Simulation summary

Task: estimate the GGA-PBE result for CsRbCl2 (space group R-3m).
Answer: E_f -2.00 eV per atom

Q: What does a Pourbaix diagram (r²SCAN, with tabulated energies of ions and oxides) give for KO3 (space group P21) (pH: 7)?
A: The ΔG_pbx (pH 7, 1.23 V) is 0.46 eV per atom, the proportion of atoms other than O and H forming aqueous or gaseous species at 1.23 V and pH 7 is 100 % and the Pilling–Bedworth ratio for the O-containing solids formed at pH 7 and 1.23 V is 0.0.

Q: What does r²SCAN give for LiMn3N (space group Pm-3m)?
A: The largest atomic magnetic moment is 3.24 μB, the μ0M is 0.00 T, the Fermi-level spin polarization magnitude is 0.0 % and the min(E_non-FM) − EFM is -38 meV per magnetic atom.

Q: What does r²SCAN+rVV10 give for K2CuO2 (space group Cmmm)?
A: The magnetic moment is 0.00 Bohr magnetons per atom.

Q: What does constrained RPA (on r²SCAN's bands without spin) give for CdCrF6 (space group R-3) (bands: r2scan)?
A: The cRPA Hubbard U for the frontier d bands is 5.7 eV, the on-site exchange interaction J of the frontier d bands in the constrained random-phase approximation is 0.49 eV, the cRPA U/W ratio of the frontier d bands is 22.83 and the energy needed to transfer an electron from one ion to another, normalized by its orbitals' broadening from hopping is 20.38.

Q: What does r²SCAN give for RbAg3Se2 (space group P-3m1)?
A: The ρ is 5.00 g/cm³ and the atomization energy per atom is 2.90 eV per atom.

Q: What does the Bethe-Salpeter equation (on r²SCAN's bands, from HSE06's gap) give for YPaO4 (space group R-3m) (gap: HSE06)?
A: The excitation energy of the lowest bright exciton (using the HSE06 band gap) is 4.48 eV.

Q: What does r²SCAN+rVV10 give for LiBaBi (space group P63/mmc)?
A: The ρ is 5.92 g/cm³, the formation energy with respect to competing phases is -70 meV/atom and the atomization energy per atom is 3.16 eV per atom.

Q: What does r²SCAN+rVV10 with independent particles and HSE06's gap, where absorption reaches 1 per μm give for Cu3Hg2S2Cl3 (space group C2/m) (gap: HSE06, wavelength: 589, thickness: 500)?
A: The E(α = 1 μm⁻¹) is 1.99 eV.

Q: What does r²SCAN give for Ti5PdSb2 (space group P-4m2)?
A: The bulk modulus K is 134 GPa.

Q: What does HSE give for Ca2Os2O7 (space group Fd-3m)?
A: The magnetic moment is 0.00 Bohr magnetons per atom.

Task: estimate the HSEsol result for CsBaTaO4 (space group Pnma).
Answer: calculated E_gap 5.99 eV

Q: What does HSE give for ilmenite-type MnGeO3 (space group R-3)?
A: The Eg^HSE06 is 3.56 eV.

Q: What does GGA-PBE give for NdIr4B4 (space group P42/n)?
A: The E_f is -0.56 eV per atom.

Q: What does HSE give for Zr2N2S (space group P-3m1)?
A: The magnetic moment is 0.00 Bohr magnetons per atom.

Task: estimate the HSEsol result for CsMg4P3 (space group Amm2).
Answer: calculated E_gap 2.28 eV

Task: estimate the HSE result for Cs2AgAuBr6 (space group I4/mmm).
Answer: calculated Eg^dir 0.90 eV

Task: estimate the r²SCAN+U+rVV10 result for Rb3Ni2MnCl9 (space group P4/mmm).
Answer: cell volume per atom 23.5 Å³ per atom

Task: estimate the r²SCAN result for Na2RuTaO6 (space group P21/c).
Answer: ρ 6.29 g/cm³ and formation energy with respect to competing phases 20 meV/atom

Q: What does r²SCAN+rVV10 give for K2PbCl6 (space group P21/c)?
A: The average voltage vs. Li down to 1.5 V is 2.94 V, the gravimetric Li capacity (1.5 V lower cut-off) is 215 mAh/g and the relative volume change upon reaction with lithium down to 1.5 V is 12 %.

Task: estimate the r²SCAN result for LaBi2O4I (space group P4/mmm).
Answer: ρ 7.89 g/cm³, formation energy with respect to competing phases -64 meV/atom and atomization energy per atom 4.69 eV per atom

Q: What does r²SCAN+rVV10 give for Cs2LiIrCl6 (space group P-3m1)?
A: The cell volume per atom is 26.1 Å³ per atom.

Q: What does r²SCAN+rVV10 give for TaNbS4 (space group P-6m2) (remark: the magnetic order is undecided)?
A: The largest atomic magnetic moment is 0.44 μB and the Fermi-level spin polarization magnitude is 59 %.

In experiments on BiTaO4 (Pnna), the volume is 13.72 Å³/atom (diffraction).
Q: What does HSE give for BiTaO4 (space group P21212)?
A: The cell volume per atom is 13.7 Å³ per atom.

Task: estimate the r²SCAN result for Ba2MnO2(CO3) (space group Pc).
Answer: calculated E_gap 1.22 eV

Task: estimate the r²SCAN0 result for scheelite-type SrZnF4.
Answer: magnetic moment 0.00 Bohr magnetons per atom

Task: estimate the r²SCAN result for KHgF3 (space group P4/mmm).
Answer: magnetic moment 0.00 Bohr magnetons per atom

Q: What does r²SCAN+U+rVV10 with independent particles and r²SCAN+U+rVV10's gap give for SrCaFe2O4 (space group I-42m) (gap: own, wavelength: 589, thickness: 500)?
A: The spread in the absorption edge across light polarizations is 0.86 eV, the α(589 nm) is 2.99 per μm, the photovoltaic efficiency limit for an absorber thickness of 500 nm is 18.3 % and the IPA optical dielectric constant is 4.90.

Q: What does HSE give for RbInGa2 (space group Imm2)?
A: The calculated E_gap is 0.51 eV.

Q: What does r²SCAN give for Zr2Pb15S3 (space group P-6m2)?
A: The magnetic moment is 0.00 Bohr magnetons per atom.

Q: What does r²SCAN+U give for Li3NiMn2F12 (space group I41md)?
A: The maximal altermagnetic spin-splitting energy is 0.30 eV, the mean altermagnetic band splitting is 0.117 eV and the energy gain of the most stable altermagnetic configuration over the lowest non-altermagnetic one is 0.3 meV per magnetic atom.

Task: estimate the r²SCAN+U result for CsAgMnO3 (space group P21/m).
Answer: ρ 5.56 g/cm³ and formation energy with respect to competing phases 28 meV/atom